Computed values

Sc2Se2Te (R3m, rhombohedral)
functional: rVV10
hole conductivity effective mass (directional harmonic mean): 0.413 m_e
Hill-averaged shear modulus GH: 20.53 GPa
isotropic Young's modulus in the Voigt–Reuss–Hill (VRH) scheme: 51.65 GPa
elastic stiffness c11: 88.29 GPa
elastic stiffness c12: 23.63 GPa

CoRh7 (I4/mmm, tetragonal)
functional: GGA-PBEsol
density of electronic states g(E) within roughly 0.4 eV on either side of the Fermi level: 1.369 states/eV per atom
maximum site-projected spin moment: 1.716 μ_B

HgCN2 (P21/c, monoclinic), at 2 GPa
functional: r²SCAN+rVV10
hole conductivity effective mass (directional harmonic mean): 1.020 m_e

Ag3ClI2 (Imm2, orthorhombic)
functional: GGA-PBEsol
hole conductivity effective mass (directional harmonic mean): 0.453 m_e

Pt2ZrS6 (C2/m, monoclinic)
functional: rev-vdW-DF2
E_f: -0.84 eV/atom

BiScBa2O6 (Fm-3m, cubic)
functional: MACE-MPA-0 (machine-learned potential)
E_f: -2.56 eV/atom

D019 Co3W
functional: HSE
density of electronic states g(E) within roughly 0.2 eV on either side of the Fermi level: 0.248 states/eV per atom
near-EF spin polarization: -18.77 %
maximum site-projected spin moment: 1.180 μ_B

Mn2GeBr6 (P-31m, trigonal), P-31m-type order, 67% pairs of dissimilar atoms
functional: r²SCAN
net magnetic moment μ: 1.11 Bohr magnetons per atom

InPd6V (P4/mmm, tetragonal), at 10 GPa
functional: PBEsol+SOC
density of electronic states g(E) within roughly 0.2 eV on either side of the Fermi level: 0.545 states/eV per atom
maximum site-projected spin moment: 0.297 μ_B
maximum absolute site-resolved orbital moment m_orb: 0.004 μ_B

CuSr2LiO4 (P4/mmm, tetragonal)
functional: MACE-MPA-0 (machine-learned potential)
elastic stiffness c44: 41.55 GPa
Hill-averaged Poisson ratio: 0.268
longitudinal wave speed cL in a polycrystal: 5.977 km s⁻¹
aggregate shear-wave velocity VS: 3.363 km s⁻¹
θD^el: 465.8 K

MoC (P63/mmc, hexagonal)
functional: r²SCAN
bulk elastic modulus: 286 GPa

Y4AsSb2Se (P2/m, monoclinic)
functional: GGA-PBEsol
E_f: -1.48 eV/atom

PdRhFe (P4/nmm, tetragonal)
functional: MACE-MPA-0 (machine-learned potential)
cell volume per atom: 14.1 Å³ per atom

In6N4PAs (P3m1, trigonal)
functional: r²SCAN
E_f: -0.04 eV/atom

Ga2SeS (P21/m, monoclinic)
functional: rev-vdW-DF2
cell volume per atom: 23.5 Å³ per atom

Rh5Pd (P-3m1)
functional: GGA-PBEsol
E_f: 0.02 eV/atom

TiZrHfN2 (Cm, monoclinic)
functional: AM05
remark: doubtful: it includes the strain energy of another functional's geometry
E_f: -1.57 eV/atom

BiInCs2Br6 (Fm-3m, cubic), under biaxial strain of -2% in the (001) plane
functional: r²SCAN
hole conductivity effective mass (directional harmonic mean): 0.051 m_e
strain energy: 5.248 meV per atom
mean in-plane normal stress in the tension-positive convention: -1.028 GPa

FeCs2BrF6 (I4/mmm, tetragonal), uniaxially strained by -2.4% along [110]
functional: GGA-PBEsol
maximum site-projected spin moment: 4.045 μ_B
strain energy: 2.084 meV per atom
axial stress under uniaxial loading (tensile positive): -1.141 GPa

Zn4CdS2Se3 (I-4m2, tetragonal)
functional: GGA-PBEsol
lowest ω_opt(Γ) (< 0 if imaginary): 42.25 cm^-1

ZnMgGeO4 (Cm, monoclinic)
functional: MACE-MPA-0+D3(BJ) (machine-learned potential)
E_f: -2.03 eV/atom

POI3 (Pmn21)
functional: HSE06+D3
theoretical density: 3.469 g/cc
average nearest-neighbor distance: 2.036 Å
lattice constant a: 11.79 Å
cell parameter along the b axis: 6.151 Å
unit-cell parameter c: 5.644 Å
d_avg (I site to first-shell neighbours): 2.413 Å

HgLi2GeS2Se2 (Fmm2, orthorhombic), lattice parameters set to Li2HgSiS2Se2 values
functional: GGA-PBEsol
θD^el: 209.8 K

triclinic WCuO4
functional: HSE
maximum site-projected spin moment: 0.768 μ_B
experiment: ordered moment 0.67 μB (triclinic cuproscheelite, for Cu)